At the r2SCAN level, GdAsO₄ (I4₁/a, #88) (in the unit cell of GdTaO₄) shows a highest spin magnetic moment among all atomic sites of 6.955 μB. According to r2SCAN, BaFe₂P₄O₁₄ (C2/c, #15) (remark: not the ground state) has a highest spin magnetic moment among all atomic sites of 4.231 μB. At the HISS level, Nb₂TiVO₈ (Cmmm, #65) shows a highest spin magnetic moment among all atomic sites of 1.667 μB. According to HSE06, NiTa₂Cl₁₂ (P1̄, #2) (uniaxial strain ε = -3.6% along [100]) has a highest spin magnetic moment among all atomic sites of 1.695 μB. Experiment gives RbVBr3 (P63/mmc) an ordered moment of 1.53 μB (for V, neutron diffraction). According to r2SCAN, RbVBr₃ (P6₃/mmc, #194) has a highest spin magnetic moment among all atomic sites of 2.659 μB. In experiments on Ca2CrSbO6 (P21/c), the ordered moment is 2.564 μB (for Cr, 2 K, neutron powder diffraction). At the r2SCAN level, Ca2CrSbO6 (C2/m) (spins up-up-down) shows a highest spin magnetic moment among all atomic sites of 2.810 μB and an energy relative to the ferromagnetically initialized state of 4.682 meV per Cr atom. As measured, unstrained NiWO4 (P2/c) has an ordered moment of 2.25 μB (single crystal, for Ni, single-crystal neutron diffraction). According to PBEsol, NiWO4 (P2/c) (+4.5% uniaxial strain along [010], other dimensions held) has a highest spin magnetic moment among all atomic sites of 1.534 μB, a strain energy of 15.76 meV atom⁻¹ and a σ (uniaxial, tension positive) of 10.66 GPa. According to HSE06, CsDyO2 (R-3m) has a highest spin magnetic moment among all atomic sites of 4.878 μB.